Within DFT-PBEsol, AlScO$_3$ (R3m) is found to have a bulk modulus B$_0$ of 206 GPa. Experiment gives AlScO3 (orthorhombic perovskite, Pnma) a bulk modulus of 218 GPa (298 K). Within PET-OMat-S (machine-learned potential), bcc Fe is found to have a bulk modulus B$_0$ of 123 GPa. Measurements on Fe (Im-3m) find a bulk modulus of 160 GPa (bcc). AlIn$_5$P$_4$As$_2$ (Cm) was studied in PET-MAD-S 1.6 (machine-learned potential), where its bulk modulus B$_0$ equals 64 GPa. cubic perovskite HfPbO$_3$ (at 5 GPa) was studied in revTPSS, where its bulk modulus B$_0$ equals 200 GPa. In experiments on HfPbO3 (orthorhombic perovskite, Pbam) at ambient pressure, the bulk modulus is 142 GPa. rutile-type CoF$_2$ was studied in DFT-PBEsol, where its bulk modulus B$_0$ equals 118 GPa. When it is measured, the bulk modulus is 104 GPa (at room temperature, by x-ray diffraction under pressure). Al$_2$Mo$_3$TiC$_2$ (P3m1) was studied in MACE-MPA-0 (machine-learned potential), where its bulk modulus B$_0$ equals 190 GPa. HfZrGe2O8 (C222) was studied in SevenNet-l3i5 (machine-learned potential), where its bulk modulus B$_0$ equals 164 GPa. Within DFT-PBEsol, CuCaSi (P$\bar{6}$2m) is found to have a bulk modulus B$_0$ of 78 GPa. Within DFT-PBEsol, Be$_4$HgSSe$_4$ (Imm2) is found to have a bulk modulus B$_0$ of 75 GPa. Cu$_2$NiCo (P3m1) was studied in PET-OMat-S (machine-learned potential), where its bulk modulus B$_0$ equals 167 GPa. Ge (Ia$\bar{3}$) was studied in DFT-PBE, where its bulk modulus B$_0$ equals 58 GPa. Measurements on Ge (diamond, Fd-3m) find a bulk modulus of 77.2 GPa (298 K). C15 Zn$_2$Mg (Fd$\bar{3}$m) was studied in RPBE, where its bulk modulus B$_0$ equals 65 GPa. Measurements on Zn2Mg (P63/mmc) find a bulk modulus of 60.2 GPa (single crystal, Hill average of measured single-crystal elastic constants). Within MACE-MPA-0 (machine-learned potential), antiperovskite SnCa$_3$O (Pm$\bar{3}$m) is found to have a bulk modulus B$_0$ of 61 GPa. L12-ordered Au$_3$Cu was studied in PET-OMat-S (machine-learned potential), where its bulk modulus B$_0$ equals 138 GPa. Within PET-OMAD-S (machine-learned potential), HfTi$_5$CN$_5$ (P3m1) is found to have a bulk modulus B$_0$ of 257 GPa. Within DFT-r2SCAN, Os (P63/mmc) is found to have a bulk modulus B$_0$ of 439 GPa. In experiments on it, the bulk modulus is 426 GPa. Within DFT-PBE, Al$_2$PAs (P$\bar{4}$m2) (on the lattice of Ga2PAs) is found to have a bulk modulus B$_0$ of 74 GPa. NiTaSi (F$\bar{4}$3m) was studied in AM05, where its bulk modulus B$_0$ equals 207 GPa. Within PET-OMAD-S+D3(BJ) (machine-learned potential), AsPTe$_3$ (C2/m) is found to have a bulk modulus B$_0$ of 45 GPa. Within GFN1-xTB (tight binding), Ga$_3$ScO$_6$ (R3) is found to have a bulk modulus B$_0$ of 127 GPa. Within MACE-MPA-0 (machine-learned potential), NbTaNa$_2$O$_6$ (R3) is found to have a bulk modulus B$_0$ of 111 GPa. TaSiC$_2$ (P3m1) was studied in MACE-MPA-0 (machine-learned potential), where its bulk modulus B$_0$ equals 169 GPa. Within MACE-MPA-0 (machine-learned potential), W is found to have a bulk modulus B$_0$ of 368 GPa. Experiment gives it a bulk modulus of 311 GPa (bcc, single crystal, 300 K, adiabatic). Within MACE-MPA-0 (machine-learned potential), Sn$_5$PbBa$_4$O$_{15}$ (P4/mmm) is found to have a bulk modulus B$_0$ of 135 GPa. Within DFT-PBE, rutile SnO$_2$ (P4$_2$/mnm) (started as Imma) is found to have a bulk modulus B$_0$ of 172 GPa. When SnO2 (P42/mnm) is measured, the bulk modulus is 200 GPa (cassiterite, isothermal). Within PBE+D4, NaCl-type GaP is found to have a bulk modulus B$_0$ of 98 GPa. Experimentally, GaP (F-43m) has a bulk modulus of 88.7 GPa. Within PET-OMat-S (machine-learned potential), Mn2SiMoO7 (Cm) is found to have a bulk modulus B$_0$ of 98 GPa. Within PET-MAD-S 1.6 (machine-learned potential), As3Se2S (P-3m1) is found to have a bulk modulus B$_0$ of 72 GPa. Within SevenNet-0 (machine-learned potential), TiCuAl2 (P4/mmm) is found to have a bulk modulus B$_0$ of 121 GPa. SnZrPb$_2$Se$_6$ (Cm) was studied in MACE-MPA-0 (machine-learned potential), where its bulk modulus B$_0$ equals 14 GPa. SiGeO$_4$ (Cmmm) was studied in DFT-PBEsol, where its bulk modulus B$_0$ equals 270 GPa. Mg3ZnO4 (P4/mmm) was studied in WC, where its bulk modulus B$_0$ equals 165 GPa.